First-principles data

r2SCAN+D3(BJ) gives W2MoSe3STe2 [No. 1] (Cm configuration, 42% heteroatomic pairs) an average volume per atom of 22 Å^3/atom.

GGA-PBEsol predicts that Mo4Ru3Al [No. 47] (lattice parameters set to Ti4Ru3Al values) has an electronic DOS in a window of about ±0.2 eV centered on the Fermi energy of 1.396 states/eV per atom.

GGA-PBEsol predicts that Gd2SbO2 [No. 139] has an average volume per atom of 20 Å^3/atom.

PBEsol+DMFT predicts that Pb2FeWO6 [No. 225] has a highest long-lived on-site d-electron moment in the paramagnetic (PM) phase of 3.810 μB and a largest instantaneous d-electron local moment of 3.846 μB.

r2SCAN+D3(BJ) predicts that CTe2 [No. 64] (3 GPa) has a maximum distance from C to its first-shell neighbors of 1.913 angstrom and a ΔV/V of -21.78 %.

PBEsol+U gives SnB2VO6 [No. 148] a net spin moment of 0.1 μB per atom.

HSE06 gives La4Ni3PtO10 [No. 2] (-3% isotropic strain within the (001) plane) an average volume per atom of 13 Å^3/atom.

DD-r2SCANH predicts that BaP2O4H4 [No. 68] has a calculated band gap of 8.3 eV.

r²SCAN gives Sc5CuSe6S2 [No. 160] (-0.5% isotropic strain within the (0001) plane) an energy difference ΔE with respect to the unstrained lattice of 0.435 meV per atom and a mean in-plane normal stress in the tension-positive convention of -0.532 GPa.

GGA-PBEsol predicts that ScNiLiAl [F-43m] has a single-crystal elastic constant C44 of 61.68 GPa, a polycrystalline Poisson's ratio ν (Hill average) of 0.257, a vL (polycrystal) of 6.478 km s⁻¹, a polycrystalline transverse sound velocity of 3.707 km s⁻¹ and a Debye temperature from elastic constants of 505.2 K.

HISS gives C4H8N2O2Se [No. 2] (4.5 GPa) a conduction-band effective mass of 2.51 mₑ.

GGA-PBEsol gives AuSn2Bi [No. 166] a D_calc of 9.853 g/cm³, an average distance from each atom to its closest neighbor of 2.879 angstrom, a unit-cell parameter a of 3.525 angstrom, a c of 30.23 angstrom and a shortest Au–X distance (X any atom) of 2.800 angstrom.

MACE-MPA-0 (machine-learned potential) predicts that Ba4WSnO8 [No. 123] (remark: without LO-TO splitting) has a highest Γ-point phonon frequency of 558 cm⁻¹.

GGA-PBEsol predicts that ZnSiP2 [No. 33] (uniaxially strained by +1.5% along [100], zero transverse strain) has a median of the optical transition energies of 4.246 eV, an energy difference ΔE with respect to the unstrained lattice of 2.106 meV per atom and a uniaxial stress σ (positive in tension) of 2.501 GPa.

HSE06 gives SrCuSb [No. 194] (lattice parameters set to CaCuSb values) a calculated smallest valence-to-conduction band gap at the same k-point of 1.128 eV.

rVV10 predicts that C8H12Cl4N4O2V2 [P-1] (at 1 GPa) has an average volume per atom of 12 Å^3/atom. In experiments on C8H12Cl4N4O2V2 (P-1) at ambient pressure, the volume is 13.76 Å³/atom (120 K, diffraction).

r²SCAN gives WMoRuNi [Pmm2] an average volume per atom of 14 Å^3/atom.

HSE06 predicts that ReVS2Se2 [No. 187] (lattice parameters set to ZrVS2Se2 values) has an electronic DOS in a window of about ±0.2 eV centered on the Fermi energy of 0.234 states/eV per atom, a DOS spin polarization near EF of 73.70 % and a largest local magnetic moment (spin contribution) of 1.542 μB.

LDA predicts that C26H12S8 [No. 2] (remark: doubtful) has a directional harmonic mean hole mass ⟨1/mh*⟩⁻¹ of 1.095 mₑ.

LDA gives AuAg [No. 11] (remark: doubtful: it includes the strain energy of another functional's geometry) a formation enthalpy of 0.0 eV atom⁻¹. As measured, Ag0.5Au0.5 (alloy, Fm-3m) has a formation enthalpy of -0.95 kcal/mol, or -0.0412 eV/atom (solid solution).

r2SCAN+D4 gives RbMg4Sb3 [No. 123] a lowest zone-center optical phonon frequency (negative if imaginary) of 43.42 cm⁻¹, an average electronic part of the relative permittivity of 7.576 and a static refractive index n(0) averaged over directions of 2.752.

HSE06 gives Ti3Si5C8 [P3m1] (on the lattice of Zr3Si5C8) a calculated smallest valence-to-conduction band gap at the same k-point of 1.922 eV.

LDA gives Sr2CaBi2 [No. 36] (remark: doubtful: the gap is so narrow that the bands may be inverted) a conduction-band effective mass of 0.07 mₑ.

GGA-PBEsol predicts that SnSeTe [C2/m] (-0.5% biaxial strain in the (100) plane) has an energy difference ΔE with respect to the unstrained lattice of 0.207 meV per atom and a mean in-plane normal stress in the tension-positive convention of -0.175 GPa.

SCAN+rVV10 predicts that Zr4NiGa [No. 124] (6 GPa) has an electronic DOS in a window of about ±0.4 eV centered on the Fermi energy of 1.125 states/eV per atom.

LDA gives AsSb2Te4 [No. 166] a K0 of 51 GPa.

mBEEF predicts that zinc-blende MgSe [F-43m] has an average volume per atom of 26 Å^3/atom.

optPBE-vdW predicts that ZrPt6Cu [No. 123] has a reflectivity at 589 nm of 63.17 %, a refractive index at 589 nm of 4.635, an optical constant k at λ = 589 nm of 4.311, a refractive index at 193 nm of 1.349 and an optical constant k at λ = 193 nm of 1.878.

GGA-PBEsol predicts that FeNi5 [No. 189] has a lowest zone-center optical phonon frequency (negative if imaginary) of 158.5 cm⁻¹.

PET-OMat-S (machine-learned potential) gives Mn4Co3Ni [No. 123] a single-crystal elastic constant C44 of 106.8 GPa, a polycrystalline Poisson's ratio ν (Hill average) of 0.281, a vL (polycrystal) of 5.843 km s⁻¹, a polycrystalline transverse sound velocity of 3.224 km s⁻¹ and a Debye temperature from elastic constants of 469.6 K.

PET-OMat-S (machine-learned potential) gives Ta2VWC3 [No. 8] (remark: without LO-TO splitting) a highest Γ-point phonon frequency of 737 cm⁻¹.

HSE06 gives Rh5Ni3 [No. 119] (lattice parameters set to Co5Ni3 values) a calculated band gap of 0.0 eV.